According to MACE-MPA-0 (machine-learned potential), AuCu2Zr (space group Fm-3m, No. 225) has a bulk modulus of 137 GPa. At the RPBE+D3 level, zinc-blende GaSb (space group F-43m, No. 216) shows a bulk modulus of 48 GPa. When GaSb (F-43m) is measured, the bulk modulus is 56 GPa (polycrystal, 298 K). At the Stillinger-Weber (force field) level, HgSTeZn (space group P3m1, No. 156) shows a bulk modulus of 64 GPa. At the SevenNet-l3i5+D3(BJ) (machine-learned potential) level, AuF5K2 (space group Cmcm, No. 63) shows a bulk modulus of 23 GPa. At the PET-OMAD-S (machine-learned potential) level, AgAlCu (space group R3m, No. 160) shows a bulk modulus of 114 GPa. According to PET-OMat-S (machine-learned potential), Na9Pb4 (space group Cmcm, No. 63) has a bulk modulus of 16 GPa. At the PBEsol level, cristobalite-type GeO2 (space group P4_12_12, No. 92) shows a bulk modulus of 24 GPa. As measured, GeO2 (rutile type, P42/mnm) has a bulk modulus of 250 GPa. At the PET-OMat-S (machine-learned potential) level, MgO8Te2Zn (space group P2, No. 3) shows a bulk modulus of 123 GPa. At the SevenNet-l3i5 (machine-learned potential) level, AgCdN (space group P-6m2, No. 187) shows a bulk modulus of 75 GPa. According to PBE, w-BN (space group P63mc) has a bulk modulus of 373 GPa. Experiment gives BN (P63mc) a bulk modulus of 400 GPa (wurtzite, 300 K). According to PET-OMat-S (machine-learned potential), LiMgPdSn (space group F-43m) has a bulk modulus of 73 GPa. At the MACE-MPA-0 (machine-learned potential) level, CrO4Ta (space group Cmmm, No. 65) shows a bulk modulus of 204 GPa. In experiments on CrO4Ta (alloy, P42/mnm), the bulk modulus is 181 GPa. According to PET-OMAD-S (machine-learned potential), Cd3HgZn2Se6 (space group Cm) has a bulk modulus of 54 GPa. According to PBEsol, FISr (space group P6_3/mmc, No. 194) has a bulk modulus of 41 GPa. At the PBEsol level, AlLa (space group Pm-3m, No. 221) shows a bulk modulus of 55 GPa. At the MACE-MPA-0 (machine-learned potential) level, LaMg2Al3 (space group P6/mmm) (on the lattice of LaPd2Al3) shows a bulk modulus of 106 GPa. According to MACE-MPA-0 (machine-learned potential), Ge5S2Se3 (space group C2/m, No. 12) has a bulk modulus of 64 GPa. At the PET-OMat-S (machine-learned potential) level, Al6As5Sb (space group Cm, No. 8) shows a bulk modulus of 65 GPa. According to SevenNet-l3i5 (machine-learned potential), FeMnV2 (space group P4/mmm, No. 123) has a bulk modulus of 246 GPa. At the PBEsol level, Al4AsP3 (space group Amm2, No. 38) shows a bulk modulus of 83 GPa. According to r²SCAN, Ga2InP2Sb (space group P3m1) has a bulk modulus of 64 GPa. At the r²SCAN level, AlLa3 (space group Pm-3m, No. 221) (lattice fixed to that of La3In) shows a bulk modulus of 32 GPa. At the r²SCAN level, Cd4S3Te (space group P3m1, No. 156) shows a bulk modulus of 55 GPa. At the LDA level, gamma-Ni shows a bulk modulus of 257 GPa. Experimentally, it has a bulk modulus of 177.3 GPa (soft). At the PBE+D3(BJ) level, SnPtS4 (space group P-3m1) shows a bulk modulus of 46 GPa. According to PET-OMat-S+D3(BJ) (machine-learned potential), In4SSe3 (space group R3m, No. 160) has a bulk modulus of 25 GPa. According to r²SCAN, CMoNZr (space group P4/mmm, No. 123) (lattice fixed to that of HfZrCN) has a bulk modulus of 202 GPa. At the MACE-MPA-0 (machine-learned potential) level, AsNb6Si (space group Pm-3, No. 200) shows a bulk modulus of 188 GPa. At the GFN1-xTB (tight binding) level, AlAs6Ga5 (space group Cm, No. 8) shows a bulk modulus of 54 GPa. According to SevenNet-l3i5 (machine-learned potential), PdNiIn2 (space group P21/m) has a bulk modulus of 103 GPa. At the MACE-MPA-0 (machine-learned potential) level, LaO8Ta2Y (space group P2, No. 3) shows a bulk modulus of 128 GPa. According to MACE-MPA-0 (machine-learned potential), N7Nb5TaZr (space group Cm, No. 8) has a bulk modulus of 293 GPa.